Computed values

r2SCAN meta-GGA gives ZnTa2O6 (R3) an E$_{form}$ of -2.75 eV/atom.
r2SCAN+rVV10 predicts that the (01$\bar{1}$) face of triclinic Cd$_{15}$Hg$_{8}$S$_{16}$Se$_{8}$Sn (P1) has a γ$_{surf}$ of 0.39 J m⁻².
r2SCAN meta-GGA predicts that monoclinic NbO$_{4}$Tl (C2/c) has a bulk modulus K of 123 GPa.
r2SCAN meta-GGA gives tetragonal Pd$_{27}$Rh$_{3}$Y$_{10}$ (I4/m) a V/N of 17.1 Å³ per atom.
r2SCAN+rVV10 predicts that RuSi (P4/nmm) has a shear elastic modulus of 97 GPa and a Young modulus of 254 GPa.
r2SCAN meta-GGA gives tetragonal CoGaW$_{2}$ (P4/nmm) an E$_{form}$ of 0.06 eV/atom.
r2SCAN+rVV10 predicts that Lu6Mg3O2N2Se6F2 (P-1) has a shear elastic modulus of 57 GPa and a Young modulus of 143 GPa.
the study of doping limits (r2SCAN, against HSE06's band edges) gives orthorhombic MgP$_{2}$Sn (Pna2$_{1}$) a p-type pinning energy relative to the VBM of 0.60 eV, an n-type pinning energy below the CBM of 0.32 eV and a minimum of the electron and hole doping limits of 0.32 eV.
r2SCAN meta-GGA predicts that the (11$\bar{2}$0) face of rhombohedral C$_{3}$LaLuN$_{6}$ (R3c) has a γ$_{surf}$ of 0.61 J m⁻².
r2SCAN meta-GGA predicts that tetragonal O$_{4}$RuTa (P$\bar{4}$2$_{1}$m) has a V/N of 11.2 Å³ per atom.
r2SCAN+rVV10 predicts that Zn2NiRe2TeO14 (P-31c) has a shear elastic modulus of 36 GPa and a Young modulus of 92 GPa.
r2SCAN meta-GGA predicts that distorted inverse spinel CuLiO$_{4}$V has a V/N of 10.1 Å³ per atom. Experimentally, it has a volume of 10.29 Å³/atom (diffraction).